First-principles data

Ba4BiSe2 in I41/amd was studied in r2SCAN+rVV10, where its magnetisation μ$_{0M}$ equals 0.036 T and its spin polarization at the Fermi level equals 61 %.
Within r²SCAN, AlCr$_{5}$S$_{8}$ in F-43m, #216 is found to have a magnetisation μ$_{0M}$ of 0.78 T.
Within r²SCAN, Y$_{3}$Ge$_{2}$ in P4/mbm, #127 is found to have a magnetisation μ$_{0M}$ of 0.062 T and a spin polarization at the Fermi level of -2 %.
Sr2MnFeO6 in Fm-3m was studied in r2SCAN+U, where its magnetisation μ$_{0M}$ equals 0.76 T and its spin polarization at the Fermi level equals -21 %.
Within r²SCAN, Fe$_{4}$Ni$_{7}$Rh in P-1, #2 is found to have a magnetisation μ$_{0M}$ of 1.51 T and a spin polarization at the Fermi level of -58 %.
RbKCrS$_{3}$ in C2/c, #15 was studied in r2SCAN+rVV10, where its magnetisation μ$_{0M}$ equals 0.15 T.
Within r2SCAN+U, CeSBr$_{3}$ in C2/m, #12 is found to have a magnetisation μ$_{0M}$ of 0.075 T and a spin polarization at the Fermi level of 100 %.
Sc2Co3Pt in R-3m was studied in r²SCAN, where its magnetisation μ$_{0M}$ equals 0.44 T and its spin polarization at the Fermi level equals -26 %.
Within r²SCAN, VMnFe$_{14}$ in Cmmm, #65 is found to have a magnetisation μ$_{0M}$ of 2.26 T and a spin polarization at the Fermi level of -53 %.
Within r2SCAN+rVV10, UAsTe in P4/nmm, #129 is found to have a magnetisation μ$_{0M}$ of 0.38 T and a spin polarization at the Fermi level of 81 %. In experiments on UAsTe (I4/mmm), the saturation moment per atom is 0.43 μB (magnetization).
Within r²SCAN, Hf3Cu4 in I4/mmm is found to have a magnetisation μ$_{0M}$ of 0.030 T and a spin polarization at the Fermi level of 2 %.
Sr$_{4}$FeIrO$_{8}$ in Cmmm, #65 was studied in r2SCAN+U, where its magnetisation μ$_{0M}$ equals 0.42 T and its spin polarization at the Fermi level equals -100 %.
MoFeNiPt in I-4m2, #119 was studied in r²SCAN, where its magnetisation μ$_{0M}$ equals 0.54 T and its spin polarization at the Fermi level equals -5 %.
Within r²SCAN, Fe$_{2}$Pd$_{9}$Cu in P4/mmm, #123 is found to have a magnetisation μ$_{0M}$ of 0.66 T and a spin polarization at the Fermi level of -52 %.
Within r2SCAN+U, Cl8 K1 U1 Zn2 in R-3, no. 148 is found to have a magnetisation μ$_{0M}$ of 0.10 T.
NiPd5Pt6 in Immm was studied in r²SCAN, where its magnetisation μ$_{0M}$ equals 0.26 T and its spin polarization at the Fermi level equals -24 %.
LiAgPuBr$_{6}$ in P-31c, #163 was studied in r2SCAN+rVV10, where its magnetisation μ$_{0M}$ equals 0.18 T.
Within r²SCAN, Sc$_{8}$PdZn$_{2}$ in C2/m, #12 is found to have a magnetisation μ$_{0M}$ of 0.064 T and a spin polarization at the Fermi level of -3 %.
Within r²SCAN, K2BaPu3O12 in P-1 is found to have a magnetisation μ$_{0M}$ of 0.074 T.
Within r2SCAN+rVV10, Ra$_{2}$AgBr$_{6}$ in P2$_{1}$/c, #14 is found to have a magnetisation μ$_{0M}$ of 0.038 T.
Within r²SCAN, MnNiRuAl in F-43m, #216 is found to have a magnetisation μ$_{0M}$ of 0.93 T and a spin polarization at the Fermi level of 63 %.
V$_{5}$Cr$_{4}$Rh in P4/mmm, #123 was studied in r²SCAN, where its magnetisation μ$_{0M}$ equals 0.11 T and its spin polarization at the Fermi level equals -70 %.
La$_{6}$CO$_{2}$N$_{2}$ in C2/m, #12 was studied in r²SCAN, where its magnetisation μ$_{0M}$ equals 0.063 T and its spin polarization at the Fermi level equals 3 %.
YZr$_{2}$Rh in P4mm, #99 was studied in r²SCAN, where its magnetisation μ$_{0M}$ equals 0.099 T and its spin polarization at the Fermi level equals 14 %.